First-principles data

According to DD-RSH-CAM with spin-orbit coupling, Ca2GaSeBr5 (P3m1) has a calculated excess of the least direct gap over the band gap by DD-RSH-CAM of 0.00 eV. At the r2SCAN, for the best-conducting or the mean polarisation level, Y2NiGa3 (P3m1, #156) shows an energy of the lowest plasmon for the best-conducting or the mean polarisation of 13.92 eV. At the r2SCAN+rVV10 level, OsSb2 (Pnnm) (no spin) shows a volume of 21.4 Å³ per atom. Experimentally, OsSb2 (Pnnm) has a volume of 21.26 Å³/atom (diffraction). According to r2SCAN, YPt2Ga2 (I4/mmm, #139) has a density of 11.06 g/cm³, an energy above competing phases of 55 meV/atom, a cohesive energy of 5.23 eV/atom and a states at Fermi level of 0.50 per eV per atom. At the vdW-DF-cx level, PbGe3S4 (Pm, #6) shows a net magnetic moment of 0.00 μB per atom. At the r2SCAN, of the electrons alone, at long wavelengths level, tellurium dioxide (Pnma, #62) shows a refractive index of 2.230 and a birefringence of 0.605. When TeO2 (phase not stated) is measured, the refractive index is 2.26 (at 633 nm, circularly polarised light). When TeO2 (tellurite, Pbca) is measured, the size of the birefringence is 0.35 (single crystal, at 671 nm). According to PBEsol, harmonic, CsCl-type thorium monotelluride has a lowest optical phonon at Γ (negative if imaginary) by PBEsol of 125 cm⁻¹, a highest phonon at Γ without the LO shift by PBEsol of 125 cm⁻¹, a lowest phonon among the waves that double the cell (negative if imaginary) by PBEsol of 78 cm⁻¹, a most imaginary phonon (negative, or 0 if there is none) by PBEsol of 0 cm⁻¹, a top of the phonon spectrum by PBEsol of 136 cm⁻¹ and a mean phonon frequency by PBEsol of 105 cm⁻¹. According to r2SCAN+rVV10, KPbLaCl6 (P-6) has a lowest optical vibration at Γ of 15 cm⁻¹, a highest vibration at Γ, with the longitudinal shift of 253 cm⁻¹ and a mean frequency of the polar vibrations of 17 cm⁻¹. At the r2SCAN level, TiAuAl (P-6m2, #187) shows a formation energy of -0.50 eV per atom. According to r2SCAN+rVV10, α-manganese selenide (Fm-3m, #225) has a density of 5.66 g/cm³, an energy above competing phases of 27 meV/atom and a cohesive energy of 3.98 eV/atom. In the lab, it shows a density of 5.59 g/cm³ (cubic, 288 K) and a cohesive energy of 680 kJ/mol (heats of formation). According to PBEsol, K3PdC2 (Pmmm) has a net magnetic moment of 0.00 μB per atom. At the r2SCAN+rVV10 level, Bi4O7 (Pna2_1, #33) shows a calculated band gap of 1.55 eV. Experimentally, Bi4O7 (P-1) has a band gap of 1.89 eV (optical gap quoted from earlier work). At the PET-MAD, Reuss's bound at 300 K (on a structure that the potential relaxed and DFT didn't) level, zircon-type thorium silicate shows a Reuss bulk modulus at 300 K by a learned potential of 161 GPa. At the r2SCAN level, Ca2SF2 (P-3m1, #164) shows a density of 2.89 g/cm³, an energy above competing phases of 35 meV/atom and a cohesive energy of 5.27 eV/atom. According to r2SCAN, calcium azide (C2/m, #12) has a static dielectric constant of 5.4. According to HSE06+D3, CsSn2Br5 (I4/mcm, #140) has a formation energy of -1.17 eV per atom. At the r2SCAN level, AcTaO4 (Cmc2_1, #36) shows a static dielectric constant of 67.0. According to r2SCAN, LiSiSb (F-43m, #216) has a density of 4.46 g/cm³, an energy above competing phases of 449 meV/atom, a cohesive energy of 2.81 eV/atom and a states at Fermi level of 0.20 per eV per atom. According to PBEsol, W(PO4)N (Cmc2_1, #36) has a density of 4.82 g/cm³. According to r2SCAN, MnNiP (P-62m, #189) has a density of 6.79 g/cm³, an energy above competing phases of -55 meV/atom, a cohesive energy of 4.39 eV/atom and a states at Fermi level of 0.26 per eV per atom. At the r2SCAN level, ScNbOs2 (Fm-3m, #225) shows a formation energy of -0.52 eV per atom. According to r2SCAN, LaB3C3 (Pmma) has a density of 4.16 g/cm³, an energy above competing phases of 138 meV/atom, a cohesive energy of 6.76 eV/atom and a states at Fermi level of 0.07 per eV per atom. According to DD-r2SCANH with spin-orbit coupling, Be10P2Se7 (P3m1, #156) has an excess of the least direct gap over the band gap by DD-r2SCANH of 0.87 eV. At the r2SCAN level, Na3Nb3O6(BO3)2 (P-62m, #189) shows a density of 3.68 g/cm³, an energy above competing phases of 57 meV/atom and a cohesive energy of 6.10 eV/atom.